| crystal | symmetry | case | theory | remark | result | observed |
|---|---|---|---|---|---|---|
| monoclinic AgCNS | - | +3% uniaxial strain along [100] | DFT (r2SCAN) | - | cell parameter a 8.918 angstrom; unit-cell edge length b 8.011 angstrom; length of lattice vector c 8.058 angstrom; ρ 3.844 g/cm^3; average nearest-neighbor distance ⟨dNN⟩ 1.526 angstrom; shortest S–neighbor distance in the first coordination shell 1.639 angstrom | AgCNS (C2/c): a = 8.774, b = 7.972, c = 8.182 Å (X-ray diffraction, on the paper's own axes); unstrained AgCNS (C2/c): density 3.746 g/cm³ |
| Mo3NbTa2 | P4/mmm, #123 | - | DFT (r2SCAN) | - | cell parameter a 3.216 angstrom; length of lattice vector c 9.674 angstrom; ρ 12.32 g/cm^3; average nearest-neighbor distance ⟨dNN⟩ 2.786 angstrom | - |
| Al6Cu2NiPt | P3m1, #156 | +0.5% biaxial strain in the (0001) plane | DFT (r2SCAN) | - | cell parameter a 4.157 angstrom; length of lattice vector c 9.898 angstrom; ρ 6.086 g/cm^3; average nearest-neighbor distance ⟨dNN⟩ 2.435 angstrom; shortest Pt–neighbor distance in the first coordination shell 2.495 angstrom; longest Pt–neighbour distance in the first coordination sphere 2.857 angstrom | - |
| BiGaIn4P4 | R3m, #160 | -3% biaxial strain in the (0001) plane | DFT (r2SCAN) | - | cell parameter a 4.085 angstrom; length of lattice vector c 53.73 angstrom; ρ 5.529 g/cm^3; average nearest-neighbor distance ⟨dNN⟩ 2.515 angstrom; shortest P–neighbor distance in the first coordination shell 2.369 angstrom; longest P–neighbour distance in the first coordination sphere 2.568 angstrom | - |
| C3H5N3O8 | Cmc2_1, #36 | - | r2SCAN+D3(BJ) | - | cell parameter a 13.97 angstrom; unit-cell edge length b 9.452 angstrom; length of lattice vector c 5.728 angstrom; ρ 1.853 g/cm^3; average nearest-neighbor distance ⟨dNN⟩ 1.179 angstrom; shortest C–neighbor distance in the first coordination shell 1.087 angstrom | a = 14.046, b = 9.607, c = 5.903 Å (293 K, diffraction, on the paper's own axes) |
| LaPtGe2Si | I4mm | - | DFT (r2SCAN) | - | cell parameter a 4.486 angstrom; length of lattice vector c 9.732 angstrom; ρ 8.603 g/cm^3; average nearest-neighbor distance ⟨dNN⟩ 2.600 angstrom | - |
| FeGe2MnZr | I-4m2, #119 | +3% biaxial strain in the (110) plane | DFT (PBEsol) | - | cell parameter a 3.766 angstrom; length of lattice vector c 10.85 angstrom; ρ 7.502 g/cm^3; average nearest-neighbor distance ⟨dNN⟩ 2.488 angstrom; shortest Fe–neighbor distance in the first coordination shell 2.391 angstrom; longest Fe–neighbour distance in the first coordination sphere 2.727 angstrom | - |
| tetragonal molybdenum monoboride | - | - | DFT (r2SCAN) | - | cell parameter a 3.115 angstrom; length of lattice vector c 16.97 angstrom; ρ 8.613 g/cm^3; average nearest-neighbor distance ⟨dNN⟩ 2.089 angstrom; shortest Mo–neighbor distance in the first coordination shell 2.313 angstrom; longest Mo–neighbour distance in the first coordination sphere 2.509 angstrom | a = 3.11, c = 16.95 Å (tetragonal), density 8.77 g/cm³ (α, tetragonal) |
| Ca3N3Ti | Cmcm, #63 | - | DFT (PBEsol) | - | cell parameter a 8.776 angstrom; unit-cell edge length b 10.41 angstrom; length of lattice vector c 4.943 angstrom; ρ 3.092 g/cm^3; average nearest-neighbor distance ⟨dNN⟩ 2.114 angstrom | - |
| InCuO | Cmme | - | DFT (PBEsol) | - | cell parameter a 5.946 angstrom; unit-cell edge length b 8.509 angstrom; length of lattice vector c 4.037 angstrom; ρ 6.321 g/cm^3; average nearest-neighbor distance ⟨dNN⟩ 1.992 angstrom; shortest O–neighbor distance in the first coordination shell 1.819 angstrom | - |
| Cu2Ni3Sn2 | Cm, #8 | - | DFT (r2SCAN) | - | cell parameter a 11.78 angstrom; unit-cell edge length b 3.904 angstrom; length of lattice vector c 4.926 angstrom; ρ 8.509 g/cm^3; average nearest-neighbor distance ⟨dNN⟩ 2.457 angstrom; conventional unit cell angle β 111.4 degrees | - |
| Ag2CO3 | P21/m | -1.5% uniaxial strain along [100] | DFT (r2SCAN) | - | cell parameter a 3.125 angstrom; unit-cell edge length b 9.662 angstrom; length of lattice vector c 4.939 angstrom; ρ 6.152 g/cm^3; average nearest-neighbor distance ⟨dNN⟩ 1.600 angstrom; shortest C–neighbor distance in the first coordination shell 1.288 angstrom | Ag2CO3 (P21/m): a = 4.852, b = 9.553, c = 3.255 Å (diffraction structure refinement, on the paper's own axes); unstrained Ag2CO3 (P21/m): density 6077 kg/m³ (298 K) |
| C16H22N2O4S | P1, #1 | - | rVV10 | - | cell parameter a 5.115 angstrom; unit-cell edge length b 5.748 angstrom; length of lattice vector c 15.20 angstrom; ρ 1.354 g/cm^3; average nearest-neighbor distance ⟨dNN⟩ 1.155 angstrom; shortest H–neighbor distance in the first coordination shell 1.025 angstrom | a = 5.207, b = 5.876, c = 15.339 Å (single crystal, 173 K, single-crystal X-ray diffraction, on the paper's own axes) |
| perovskite lanthanum lutetium oxide | - | - | hybrid DFT (HSE06) | - | cell parameter a 6.011 angstrom; unit-cell edge length b 8.397 angstrom; length of lattice vector c 5.810 angstrom; ρ 8.197 g/cm^3; average nearest-neighbor distance ⟨dNN⟩ 2.242 angstrom | - |
| SnSe | - | sheet | DFT (PBEsol) | - | cell parameter a 4.238 angstrom; unit-cell edge length b 4.239 angstrom; average nearest-neighbor distance ⟨dNN⟩ 2.688 angstrom; thickness excluding van der Waals radii 2.709 angstrom | - |
| FeO6Sc3 | R-3, #148 | - | DFT (r2SCAN) | not the ground state | cell parameter a 8.810 angstrom; length of lattice vector c 10.27 angstrom; ρ 4.138 g/cm^3; average nearest-neighbor distance ⟨dNN⟩ 2.026 angstrom | - |
| Co4Ga2LaY2 | C2/m, #12 | - | DFT (r2SCAN) | - | cell parameter a 10.27 angstrom; unit-cell edge length b 4.181 angstrom; length of lattice vector c 7.998 angstrom; ρ 6.811 g/cm^3; average nearest-neighbor distance ⟨dNN⟩ 2.554 angstrom; conventional unit cell angle β 100.8 degrees | - |
| GeNi3Pd3Si5 | P4mm, #99 | -3.6% uniaxial strain along [110] | DFT (r2SCAN) | - | cell parameter a 3.218 angstrom; length of lattice vector c 14.88 angstrom; ρ 7.639 g/cm^3; average nearest-neighbor distance ⟨dNN⟩ 2.357 angstrom; shortest Ni–neighbor distance in the first coordination shell 2.293 angstrom; longest Ni–neighbour distance in the first coordination sphere 2.866 angstrom | - |
| lead manganese tungstate | Fm-3m, #225 | - | DFT (r2SCAN) | - | cell parameter a 8.094 angstrom; ρ 9.385 g/cm^3; average nearest-neighbor distance ⟨dNN⟩ 2.133 angstrom | - |
| C17H22O5S | P1, #1 | at 3 GPa | rVV10 | - | cell parameter a 7.057 angstrom; unit-cell edge length b 7.702 angstrom; length of lattice vector c 8.143 angstrom; ρ 1.609 g/cm^3; average nearest-neighbor distance ⟨dNN⟩ 1.159 angstrom; shortest S–neighbor distance in the first coordination shell 1.834 angstrom | C17H22O5S (P1): a = 7.61, b = 8.278, c = 8.347 Å (single crystal, 100 K, single-crystal X-ray diffraction, on the paper's own axes) |
| GeIr | Pnma, #62 | at 12 GPa | DFT (r2SCAN) | - | cell parameter a 5.566 angstrom; unit-cell edge length b 3.390 angstrom; length of lattice vector c 6.257 angstrom; ρ 14.90 g/cm^3; average nearest-neighbor distance ⟨dNN⟩ 2.458 angstrom; shortest Ge–neighbor distance in the first coordination shell 2.458 angstrom | GeIr (orthorhombic MnP-type, Pnma): a = 5.605, b = 3.484, c = 6.296 Å (Pnma setting, single crystal X-ray diffraction, on the paper's own axes) |
| CdSe | Fm-3m | - | DFT (r2SCAN) | - | cell parameter a 5.691 angstrom; ρ 6.897 g/cm^3; average nearest-neighbor distance ⟨dNN⟩ 2.845 angstrom; shortest Cd–neighbor distance in the first coordination shell 2.845 angstrom; longest Cd–neighbour distance in the first coordination sphere 2.845 angstrom | CdSe (P63mc): density 5.66 g/cm³ |
| AsCu3S4 | P-43m, #215 | +1% biaxial strain in the (111) plane | DFT (r2SCAN) | - | cell parameter a 5.280 angstrom; ρ 4.443 g/cm^3; average nearest-neighbor distance ⟨dNN⟩ 2.276 angstrom; shortest S–neighbor distance in the first coordination shell 2.273 angstrom; longest S–neighbour distance in the first coordination sphere 2.314 angstrom; (111) out-of-plane strain -0.760 % | unstrained AsCu3S4 (enargite, Pmn21): density 4.45 g/cm³ |
| AlGaZn2 | C2/m, #12 | +2.4% biaxial strain in the (001) plane | DFT (r2SCAN) | - | cell parameter a 9.314 angstrom; unit-cell edge length b 2.882 angstrom; length of lattice vector c 4.713 angstrom; ρ 6.027 g/cm^3; average nearest-neighbor distance ⟨dNN⟩ 2.738 angstrom; shortest Al–neighbor distance in the first coordination shell 2.761 angstrom | - |